DFT results

We ran GGA-PBE on TiAl2 (space group #63) and found that its N(E) within ~0.2 eV of EF is 0.743 states/eV per atom.
When CdZn2Sb2 (space group #164) is calculated with GGA-PBEsol, the N(E) within ~0.2 eV of EF is 0.259 states/eV per atom, the GH is 18.67 GPa, the Young's modulus (Voigt–Reuss–Hill average) is 50.35 GPa, the c11 is 83.16 GPa, the c12 is 45.61 GPa and the c13 is 36.46 GPa.
We ran r2SCAN meta-GGA on W3Ag (space group #221) and found that its N(E) within ~0.2 eV of EF is 0.502 states/eV per atom, its mean carrier speed at the Fermi energy is 6.758 10⁵ m/s, its Drude ħω_p (rms average over x, y and z) is 6.408 eV and its ρ0λ averaged over transport directions is 8.712 10⁻¹⁶ Ω m².
We ran GGA-PBE on SrCd (space group Pm-3m) (+1.12% shear strain between [001] and [110]) and found that its N(E) within ~0.2 eV of EF is 0.686 states/eV per atom and its mean carrier speed at the Fermi energy is 5.764 10⁵ m/s.
When Ti2NbCN2 (space group #139) (lattice parameters set to Ti2VCN2 values) is calculated with GGA-PBEsol, the N(E) within ~0.2 eV of EF is 0.304 states/eV per atom, the Drude ħω_p (rms average over x, y and z) is 6.866 eV, the Drude ħω_p (ab-plane component) is 7.886 eV, the Drude plasma frequency for light polarized along c is 4.129 eV, the ρ0λ averaged over transport directions is 8.056 10⁻¹⁶ Ω m² and the ρ0λ within the basal plane is 6.210 10⁻¹⁶ Ω m².
When TiWRuC (space group #187) is calculated with r2SCAN meta-GGA, the N(E) within ~0.2 eV of EF is 0.485 states/eV per atom.
We ran GGA-PBEsol on Li (space group Im-3m) and found that its N(E) within ~0.2 eV of EF is 0.484 states/eV per atom, its mean carrier speed at the Fermi energy is 8.314 10⁵ m/s, its GH is 4.17 GPa, its Young's modulus (Voigt–Reuss–Hill average) is 11.33 GPa, its c11 is 14.40 GPa and its c12 is 12.97 GPa. Experiment gives Li (Im-3m) a shear modulus of 4.3 GPa (bcc), a Young's modulus of 11.7 GPa (bcc), a C11 of 13.9 GPa and a C12 of 11.4 GPa (300 K).
When ordered W0.25Mo0.75 (space group #123) is calculated with revPBE (remark: doubtful), the N(E) within ~0.2 eV of EF is 0.495 states/eV per atom.
We ran GGA-PBE on tetragonal titanium dihydride (under +2.25% shear between [001] and [110]) and found that its N(E) within ~0.2 eV of EF is 0.367 states/eV per atom and its mean carrier speed at the Fermi energy is 2.517 10⁵ m/s.
We ran r2SCAN meta-GGA on D022 vanadium trialuminide (space group #139) (+3% (001) biaxial strain, out-of-plane dimension fixed) (remark: doubtful) and found that its N(E) within ~0.2 eV of EF is 0.175 states/eV per atom.
When hcp cadmium metal (pressurized to 1 GPa) is calculated with DFT-LDA, the N(E) within ~0.2 eV of EF is 0.261 states/eV per atom.
We ran GGA-PBEsol on Sc3AlN (space group Pm-3m) and found that its N(E) within ~0.2 eV of EF is 0.456 states/eV per atom, its Drude ħω_p (rms average over x, y and z) is 3.074 eV and its ρ0λ averaged over transport directions is 19.04 10⁻¹⁶ Ω m².
We ran r2SCAN meta-GGA on L12 ScAl3 (space group Pm-3m) (-4.5% biaxial strain in the (110) plane) and found that its N(E) within ~0.2 eV of EF is 0.305 states/eV per atom, its mean carrier speed at the Fermi energy is 7.331 10⁵ m/s, its Drude ħω_p (rms average over x, y and z) is 5.947 eV, its ρ0λ averaged over transport directions is 12.72 10⁻¹⁶ Ω m², its strain energy is 53.02 meV/atom and its mean biaxial stress (tension positive) is -11.77 GPa.
When PtCu3 (space group Pm-3m) is calculated with GGA-PBEsol (remark: doubtful), the N(E) within ~0.2 eV of EF is 0.478 states/eV per atom and the mean carrier speed at the Fermi energy is 5.060 10⁵ m/s.
We ran PW91 on rock-salt titanium mononitride (space group #225) and found that its N(E) within ~0.2 eV of EF is 0.426 states/eV per atom and its mean carrier speed at the Fermi energy is 7.003 10⁵ m/s.
We ran GGA-PBEsol on beta-lithium aluminide (space group #227) (uniaxial strain ∥ [111]: +3%) and found that its N(E) within ~0.2 eV of EF is 0.181 states/eV per atom, its mean carrier speed at the Fermi energy is 5.782 10⁵ m/s, its Drude ħω_p (rms average over x, y and z) is 3.185 eV, its Drude plasma frequency for light polarized along c is 3.647 eV, its ρ0λ averaged over transport directions is 33.02 10⁻¹⁶ Ω m² and its ρ0λ within the basal plane is 40.98 10⁻¹⁶ Ω m².
When Li2CuPb (space group #216) (lattice parameters set to Li2CuSn values) is calculated with GGA-PBEsol, the N(E) within ~0.2 eV of EF is 0.243 states/eV per atom, the mean carrier speed at the Fermi energy is 10.51 10⁵ m/s, the GH is 32.92 GPa, the Young's modulus (Voigt–Reuss–Hill average) is 85.13 GPa, the c11 is 88.12 GPa and the c12 is 58.71 GPa.
When HfNbC2 (space group #141) is calculated with r2SCAN meta-GGA, the N(E) within ~0.2 eV of EF is 0.259 states/eV per atom, the GH is 211.0 GPa, the Young's modulus (Voigt–Reuss–Hill average) is 505.7 GPa, the c11 is 614.2 GPa, the c12 is 112.3 GPa and the c13 is 117.1 GPa.
When Ta2VTiC2 (space group #156) is calculated with GGA-PBEsol, the N(E) within ~0.2 eV of EF is 0.647 states/eV per atom, the Drude ħω_p (rms average over x, y and z) is 2.942 eV, the Drude ħω_p (ab-plane component) is 3.083 eV, the ρ0λ averaged over transport directions is 14.24 10⁻¹⁶ Ω m², the ρ0λ within the basal plane is 13.20 10⁻¹⁶ Ω m² and the bulk resistivity × MFP, c direction is 16.90 10⁻¹⁶ Ω m².
When AgCuAl2 (space group P4/mmm) is calculated with GGA-PBE, the N(E) within ~0.2 eV of EF is 0.376 states/eV per atom and the mean carrier speed at the Fermi energy is 9.165 10⁵ m/s.
We ran DFT-LDA on TaZrC2 (space group #141) and found that its N(E) within ~0.2 eV of EF is 0.276 states/eV per atom.
We ran WC on VCd3 (space group #139) and found that its N(E) within ~0.2 eV of EF is 0.794 states/eV per atom, its mean carrier speed at the Fermi energy is 3.386 10⁵ m/s, its spin polarization around the Fermi energy is 33.42 % and its largest local spin magnetic moment μ_spin is 2.526 μ_B.
We ran r2SCAN meta-GGA on ordered MoAs0.5P0.5 (space group #187) and found that its N(E) within ~0.2 eV of EF is 0.418 states/eV per atom, its mean carrier speed at the Fermi energy is 5.786 10⁵ m/s, its GH is 129.9 GPa, its Young's modulus (Voigt–Reuss–Hill average) is 323.6 GPa, its c11 is 325.5 GPa and its c12 is 116.3 GPa.
We ran r2SCAN meta-GGA on cubic Laves phase LaIr2 (remark: doubtful) and found that its N(E) within ~0.2 eV of EF is 0.463 states/eV per atom.